Computed values

Within MACE-MPA-0 (machine-learned potential), MgZnZr2O6 (R3) is found to have a K<sub>0</sub> of 139 GPa.

Within PET-OMat-S (machine-learned potential), cubic K2LuCuI6 (Fm-3m) is found to have a volume per atom of 40.1 Å³ per atom.

Within rSCAN, BaSrZr<sub>2</sub>O<sub>6</sub> (Fm-3m) (at the lattice parameters of BaSrTi<sub>2</sub>O<sub>6</sub>) is found to have a calculated min. direct gap of 4.099 eV.

Al2ScN3 (P3m1) (+4.5% uniaxial strain along [1-100]) was studied in HSE03, where its calculated bandgap energy equals 4.20 eV.

As measured, unstrained FeRbCl3 (P63/mmc) has an ordered moment of 2 μB (for Fe, 1.6 K, neutron powder diffraction). Within DFT (LDA), FeRbCl3 (P6_3/mmc) (-1% biaxial strain in the (0001) plane) is found to have a density of states within about 0.2 eV of the Fermi energy of 1.158 states/eV per atom, a spin polarization P close to the Fermi level of -100 % and a maximum atom-resolved spin moment of 3.410 Bohr magnetons.

Measurements on unstrained TiPt3 (Pm-3m) find a volume of 14.80 Å³/atom (diffraction). Within MEAM (force field), L12 TiPt3 (Pm-3m) (-1.2% biaxial strain in the (001) plane) is found to have a volume per atom of 15.2 Å³ per atom.

Sc<sub>2</sub>BiRuO<sub>6</sub> (R3) was studied in DFT-PBEsol, where its density of states within about 0.2 eV of the Fermi energy equals 0.471 states/eV per atom, its spin polarization P close to the Fermi level equals -96.76 % and its maximum atom-resolved spin moment equals 0.755 Bohr magnetons.

Within DFT-PBE, ordered In<sub>0.5</sub>Ga<sub>0.5</sub>Sb (P3m1) is found to have a volume per atom of 33.7 Å³ per atom.

Within PET-OMat-S+D3(BJ) (machine-learned potential), BiSbSeTe<sub>2</sub> (C2/m) (C2/m chemical order, 67% hetero-pairs) is found to have a volume per atom of 30.9 Å³ per atom.

ScGa<sub>2</sub>AlO<sub>6</sub> (R3) was studied in DFT-PBE (remark: doubtful), where its hole conductivity effective mass (directional harmonic mean) equals 2.038 m_e.

B2NP (P3m1) was studied in DFT-r2SCAN, where its ΔH<sub>f</sub> equals -0.28 eV/atom.

Within MACE-MPA-0 (machine-learned potential), LaLuY2O6 (P3m1) (-2.25% biaxial strain in the (0001) plane) is found to have a ΔE vs. the undeformed cell of 11.77 meV per atom and an average in-plane stress (tensile positive) of -6.122 GPa.

Ni<sub>7</sub>Si<sub>4</sub> (P-6m2) ((0001) biaxial strain, ε = +0.5%) was studied in MACE-MPA-0 (machine-learned potential), where its volume per atom equals 11.7 Å³ per atom.

zinc-blende GaSb (F-43m) (under uniaxial strain of -1.6% in the [001] direction) was studied in PET-OMAD-S+D3(BJ) (machine-learned potential), where its volume per atom equals 27.4 Å³ per atom.

Pt<sub>2</sub>Si (P6<sub>3</sub>/mmc) (pressure: 6 GPa) was studied in SCAN, where its calculated bandgap energy equals 0.00 eV.

Al<sub>3</sub>PAsSb (Imm2) was studied in DFT-PBE (remark: doubtful), where its conduction-band effective mass equals 0.18 m_e.